ordered NbPSe0.75S0.25 [No. 5] was studied in PBEsol, where its mean atomic volume equals 16.7 A^3/atom.
Within PBE, a sheet of In3TeSeS is found to have an average nearest-neighbor distance of 2.661 Å, an out-of-plane distance between the outermost atoms of 5.902 Å, a unit-cell parameter a of 4.136 Å, a lattice constant b of 21.36 Å, a mean bond length at the Se site for 3-fold coordination of 2.680 Å and a mean bond length at the Te site for 3-fold coordination of 2.858 Å.
A (001) slab of rock-salt CaSe [No. 225] (17.9 Å thick layer) was studied in RPBE, where its calculated energy band gap equals 2.41 eV. In the lab, bulk CaSe (NaCl type, Fm-3m) shows a band gap of 3.85 eV (single crystal, 2 K, indirect, X conduction band to Γ valence band).
Within PBE, Ag2CuSe4Ta [No. 111] (remark: doubtful: it includes the strain energy of another functional's geometry) is found to have a Cu3TaSe4–Ag3TaSe4 mixing energy (P-43m endmembers as reference) of -6.040 meV atom⁻¹.
A (11-20) thin film of ordered TaAs0.5P0.5 (approximately 10 Å thick, with Sb on the outermost As sites) was studied in vdW-DF-cx, where its ionization energy equals 4.38 eV.
A (100) slab of O2Zr [No. 137] (9.0 Å thick layer) was studied in PBEsol, where its ionization energy equals 5.15 eV.
A neutral vacant calcium site (VCa) in CCaFKO3 [No. 187] (28-atom simulation cell, with respect to the elemental phases) was studied in r²SCAN, where its formation enthalpy equals 11.06 eV.
Al2As5In4P [No. 8] was studied in PW91, where its average electron effective mass equals 0.04 mₑ.
Co substituting for Ti in α-TiCl3 [R-3] (12.5% Co) was studied in rev-vdW-DF2, where its unit-cell parameter a equals 5.921 Å, its length of lattice vector c equals 17.43 Å, its ⟨d⟩ from the doped site to its 6 NNs equals 2.421 Å and its relative variation of the volume per atom equals -1.082 %.
Within r2SCAN+SOC, a tin dopant on an antimony site (SnSb) in hexagonal NiSb (1-in-16 replacement) (remark: doubtful: it includes the strain energy of another functional's geometry) is found to have a substitutional energy of -0.04 eV.
A (010) slab of GaIn2 [No. 69] (7.2 Å thick layer) was studied in PBEsol, where its E_surf equals 0.44 J/m².
A (111) slab of delta-H2Ti (7.7 Å thick layer) was studied in PBE, where its E_vac − E_F equals 4.15 eV.
A neutral O vacancy (site 2 of 3) in Ga2O3 [P-1] (30-atom cell) was studied in PW91, where its calculated max. energy gap near E_F equals 1.784 eV and its calculated HOMO-LUMO energy gap ΔE_HL equals 1.784 eV. Measurements on undoped Ga2O3 (β, monoclinic) find a band gap of 4.8 eV (approximate).
Si substituting for N (site 2 of 6) in Ga7AlN8 [Cm] (1 in 24) was studied in PBEsol, where its total spin magnetic moment of the cell equals 1 Bohr magnetons and its largest local spin magnetic moment μ_spin equals 0.158 Bohr magnetons.
A neutral vacant tantalum site (VTa) in C3HfTa2 [No. 71] (30-atom simulation cell, with respect to the elemental phases) was studied in LDA, where its formation enthalpy equals 5.79 eV.
Within PBEsol, a (010) slab of HfN3TiZr [No. 44] (9.0 Å thick layer) (remark: doubtful) is found to have a density of states within about 0.2 eV of the Fermi energy of 0.453 states/eV per atom.
The (100) surface of Sr2HfZrO6 [I4/m] (5.8 Å film) was studied in PBE, where its average nearest-neighbor distance equals 2.098 Å, its slab thickness between the outermost nuclei equals 4.805 Å and its smallest interatomic separation equals 1.928 Å.
Within r²SCAN, thortveitite-type Cd2O7V2 (remark: doubtful: it includes the strain energy of another functional's geometry) is found to have a formation energy per atom of -2.16 eV per atom.
A (110) slab of Cu2ScZr [No. 123] (9.0 Å thick layer) was studied in PBEsol, where its E_surf equals 1.52 J/m².
Within LDA, Sb2SeSTe [Pm] (remark: doubtful: it includes the strain energy of another functional's geometry) is found to have a formation energy per atom of -0.24 eV per atom.
The (010) surface of Pd4Ni2Si3 [Amm2] (15.9 Å film) was studied in r²SCAN, where its density of states within about 0.2 eV of the Fermi energy equals 0.254 states/eV per atom.
The (100) surface of LiCuO2 [C2/m] (5.0 Å film) was studied in HSEsol (remark: doubtful: the step to a band edge, which was taken from another method's bands, may not hold here), where its calculated energy band gap equals 2.47 eV.
Within r²SCAN, ordered In0.5Ga1.5BP3 [No. 5] is found to have a formation energy per atom of -0.33 eV per atom.
A neutral indium-on-arsenic antisite defect (InAs) (site 1 of 2) in Al3As3InN [No. 8] (32-atom simulation cell, with respect to the elemental phases) was studied in PBE+D3(BJ) (remark: doubtful: it includes the strain energy of another functional's geometry), where its formation enthalpy equals 2.41 eV.
Al [Fm-3m] was studied in PBEsol, where its mean atomic volume equals 16.3 A^3/atom. When it is measured, the volume is 16.41 Å³/atom (diffraction).
Within PBEsol, ordered Hf0.25Zr0.5Ti0.25N [No. 10] is found to have a density of states within about 0.4 eV of the Fermi energy of 0.349 states/eV per atom.
Within rev-vdW-DF2, a sheet of NbSnSe2Te2 [P2/m] (1 layer) is found to have a density of states within about 0.2 eV of the Fermi energy of 0.397 states/eV per atom.
Within PBE, a (110) slab of cubic diamond (C) (8.8 Å thick hydrogen-passivated film) is found to have a calculated energy band gap of 2.12 eV. Measurements on bulk C (diamond, Fd-3m) find a band gap of 5.48 eV (0 K).
A (001) slab of Cu5Ni2 [No. 12] (14.9 Å thick layer) was studied in PBEsol, where its density of states within about 0.2 eV of the Fermi energy equals 0.646 states/eV per atom.
The (010) surface of CdZnSb3I [Cc] (15.0 Å film) was studied in LDA, where its average nearest-neighbor distance equals 2.695 Å, its slab thickness between the outermost nuclei equals 14.38 Å and its smallest interatomic separation equals 2.568 Å.
Within r²SCAN, a (110) slab of CsCl-type AgLi [No. 221] (11.2 Å thick layer) (remark: doubtful) is found to have a density of states within about 0.2 eV of the Fermi energy of 0.296 states/eV per atom.
Within PBE+D3, a (11-20) slab of ordered Na1.5Li1.5Sb [No. 156] (7.6 Å thick layer) is found to have an electron affinity (EA) of 2.68 eV.